First-principles data

With HSE06@PBE, we obtain for a sheet of Hf<sub>3</sub>S<sub>4</sub>Se<sub>2</sub> (space group C2/m) (1 layer) a calculated E<sub>g</sub> of 1.66 eV.

Calculations on Sc<sub>4</sub>InN<sub>5</sub> (space group Immm) with PBE yield a bulk modulus of 190 GPa.

Calculations on a neutral Sb vacancy in La4Sb3 (space group I-43d) (28-atom cell) with PBE+D4 yield a density of states within about 0.4 eV of the Fermi energy of 0.977 states/eV per atom.

Calculations on Ta<sub>3</sub>B<sub>2</sub> (space group P4/mbm) with PET-OMat-S (machine-learned potential) yield a formation energy of -0.67 eV per atom.

Calculations on the (0 1 0) surface of Hf<sub>2</sub>Ti<sub>7</sub> (space group Amm2) (6.8 Å film) with LDA yield an average nearest-neighbour interatomic distance of 2.673 Å, a film thickness (nucleus to nucleus) of 4.525 Å and a minimum distance between any two atoms of 2.551 Å.

Calculations on the (1 1 0) surface of CrTiCN (space group P4/mmm) (4.2 Å film) with LDA (remark: doubtful) yield a workfunction of 3.87 eV.

With PET-OMAD-S (machine-learned potential), we obtain for the (10-11) surface of As<sub>3</sub>P (space group R-3m) (16.2 Å film) a specific surface energy of 0.28 J m⁻².

With PBE, we obtain for Hf<sub>5</sub>C<sub>2</sub>N<sub>3</sub> (space group R-3m) a calculated E<sub>g</sub> of 0.00 eV.

Calculations on the (0 1 0) surface of LaPt<sub>2</sub>GeSi (space group Pmm2) (10.8 Å film) with PBE yield a workfunction of 3.82 eV.

With PBE, we obtain for a neutral N-site vacancy (site 3 of 4) in GeSi<sub>2</sub>N<sub>4</sub> (space group Cc) (28-atom cell) an avg. 1NN radial relaxation around the defect (+ outward, − inward) of -0.067 Å and a maximum host-atom displacement of 0.343 Å.

Calculations on a substitutional Gd impurity at the Sc site in C15 ScIr<sub>2</sub> (space group Fd-3m) (1 in 8) with LAK yield a density of states within about 0.4 eV of the Fermi energy of 0.696 states/eV per atom, a degree of spin polarisation around E<sub>F</sub> of 1.77 %, a net spin magnetic moment per cell of 6.979 μ_B and a largest atomic spin magnetic moment of 6.753 μ_B.

With LDA, we obtain for beta-silicon nitride (remark: doubtful: it includes the strain energy of another functional's geometry) a formation energy of -1.49 eV per atom. As measured, it has a formation enthalpy of -828 kJ/mol (powder, 298.15 K, fluorine combustion calorimetry).

Calculations on AlIn<sub>5</sub>P<sub>2</sub>As<sub>3</sub>Sb (space group Cm) with PBEsol yield an E<sub>mix</sub> (ref. In<sub>6</sub>P<sub>2</sub>As<sub>3</sub>Sb and Al<sub>6</sub>P<sub>2</sub>As<sub>3</sub>Sb, both Cm) of 11.91 meV per atom.

Calculations on a neutral Li interstitial in MgHfTa2O8 (space group P2) (24-atom cell, from the pure elements) with PBEsol (remark: doubtful: it includes the strain energy of another functional's geometry) yield an energy of formation of 0.23 eV.

Calculations on the (100) surface of SnO2 (space group I-4) (10.0 Å film) with r²SCAN yield a calculated minimum direct band gap of 2.237 eV. Experiment gives bulk SnO2 (P42/mnm) a band gap of 3.5 eV (approximate).

Calculations on the (0001) surface of WPb<sub>2</sub> (space group P6<sub>2</sub>22) (10.2 Å film) with PBE yield a density of states within about 0.2 eV of the Fermi energy of 0.911 states/eV per atom.

Calculations on the (1 0 0) surface of SrAgNiAs<sub>2</sub> (space group I-4m2) (8.5 Å film) with r²SCAN yield a workfunction of 3.79 eV.

Calculations on the (11-20) surface of VWCN (space group R3m) (9.1 Å film) with PBE yield a specific surface energy of 2.11 J m⁻².

With r²SCAN, we obtain for a substitutional B impurity at the N site in TaNb<sub>2</sub>N<sub>3</sub> (space group R32) (under -1% of biaxial strain in the (0001) plane, 1 in 12) a calculated energy of the lowest unoccupied state relative to the highest occupied state of 0.000 eV.

With PBEsol+U, we obtain for EuMnCoAs<sub>2</sub> (space group I-4m2) (remark: doubtful) a density of states within about 0.4 eV of the Fermi energy of 0.699 states/eV per atom and a degree of spin polarisation around E<sub>F</sub> of 6.44 %.

Calculations on the (0 0 1) surface of orthorhombic lanthanum lutetium oxide (11.6 Å film) with PBE yield an E<sub>vac</sub> − E<sub>VBM</sub> of 5.00 eV.

Calculations on In<sub>3</sub>GaP<sub>4</sub> (space group P-43m) with r²SCAN yield a volume of 24.3 Å³/atom.

With PBE+D3(BJ), we obtain for CsRbSnBr6 (space group F-43m) (remark: doubtful: it includes the strain energy of another functional's geometry) a formation energy of -1.63 eV per atom.

Calculations on a neutral Ga antisite on the Se site in Ga<sub>4</sub>SeS<sub>3</sub> (space group P3m1) (under -0.8% of biaxial strain in the (0001) plane, 32-atom cell) with LDA (remark: doubtful) yield a net spin magnetic moment per cell of 0.000 μ_B and a largest atomic spin magnetic moment of 0.000 μ_B.